When BaZn2Si2 (space group I4/mmm) is calculated with PET-OMAD-S (machine-learned potential) (remark: without LO-TO splitting), the top zone-centre optical mode is 387 cm-1. When Heusler HfNi2Al (space group Fm-3m) is calculated with DFT-PBEsol (remark: without LO-TO splitting), the top zone-centre optical mode is 287 cm-1. When B2 AgMg (space group Pm$\bar{3}$m) (under 10 GPa) is calculated with PBE+D4 (remark: without LO-TO splitting), the top zone-centre optical mode is 254 cm-1. When A15 V$_3$Sb is calculated with DFT-PBEsol (remark: without LO-TO splitting), the top zone-centre optical mode is 279 cm-1. We ran DFT-PBEsol on Ru$_2$TiTa (space group P4/mmm) (remark: without LO-TO splitting) and found that its top zone-centre optical mode is 276 cm-1. We ran DFT-PBE on AuCu3-type In$_3$Y (space group Pm$\bar{3}$m) (remark: without LO-TO splitting) and found that its top zone-centre optical mode is 158 cm-1. When Ga$_2$Y (space group P6/mmm) (under biaxial strain of -1.5% in the (11$\bar{2}$0) plane) is calculated with PET-OMAD-S (machine-learned potential) (remark: without LO-TO splitting), the top zone-centre optical mode is 283 cm-1. We ran DFT-PBE on Ca$_3$BN$_3$ (space group P4/mmm) (remark: without LO-TO splitting) and found that its top zone-centre optical mode is 1672 cm-1. We ran DFT-PBEsol on ordered Ge$_{0.125}$Si$_{0.875}$ (space group P3m1) (remark: without LO-TO splitting) and found that its top zone-centre optical mode is 497 cm-1. When Ta2Nb3 (space group R-3m) is calculated with DFT-r2SCAN (remark: without LO-TO splitting), the top zone-centre optical mode is 190 cm-1. We ran DFT-PBEsol on antifluorite Mg2Sn (space group Fm-3m) (+3% biaxial strain in the (001) plane) (remark: without LO-TO splitting) and found that its top zone-centre optical mode is 225 cm-1. When unstrained Mg2Sn (antifluorite, Fm-3m) is measured, the highest zone-centre phonon is 221 cm⁻¹ (ceramic, 300 K, Raman spectroscopy). We ran LAK on GaBP2 (space group P-4m2) (remark: without LO-TO splitting) and found that its top zone-centre optical mode is 694 cm-1. We ran DFT-PBEsol on rhombohedral germanium monotelluride (under biaxial strain of -2% in the (0001) plane) (remark: without LO-TO splitting) and found that its top zone-centre optical mode is 134 cm-1. Experimentally, unstrained GeTe (R3m) has a highest zone-centre phonon of 123 cm⁻¹ (Raman). We ran DFT-PBEsol on BAl$_2$P$_2$As (space group P3m1) (remark: without LO-TO splitting) and found that its top zone-centre optical mode is 694 cm-1. We ran PET-OMAD-S (machine-learned potential) on HfWNbC3 (space group P3m1) (remark: without LO-TO splitting) and found that its top zone-centre optical mode is 675 cm-1. When Ti$_2$CAs (space group R$\bar{3}$m) is calculated with MACE-MPA-0 (machine-learned potential) (remark: without LO-TO splitting), the top zone-centre optical mode is 517 cm-1. We ran DFT-PBEsol on ordered Sc$_{0.5}$Ga$_{0.5}$N (space group R3m) (remark: without LO-TO splitting) and found that its top zone-centre optical mode is 640 cm-1. When AlBNP (space group P3m1) is calculated with DFT-PBEsol (remark: without LO-TO splitting), the top zone-centre optical mode is 853 cm-1. When CdBeSSe (space group P3m1) is calculated with PBEsol+D3(BJ) (remark: without LO-TO splitting), the top zone-centre optical mode is 530 cm-1. We ran PET-OMat-S+D3(BJ) (machine-learned potential) on GaInCu$_2$O$_4$ (space group R$\bar{3}$m) (remark: without LO-TO splitting) and found that its top zone-centre optical mode is 711 cm-1. When Al$_6$WNb (space group Cmmm) is calculated with DFT-PBEsol (remark: without LO-TO splitting), the top zone-centre optical mode is 400 cm-1. We ran DFT-PBEsol on löllingite (iron diarsenide) (remark: without LO-TO splitting) and found that its top zone-centre optical mode is 342 cm-1. When alpha-aluminium fluoride (space group R$\bar{3}$c) is calculated with DFT-PBEsol (remark: without LO-TO splitting), the top zone-centre optical mode is 694 cm-1. We ran Stillinger-Weber (force field) on CdHgSeTe (space group P3m1) (remark: without LO-TO splitting) and found that its top zone-centre optical mode is 223 cm-1.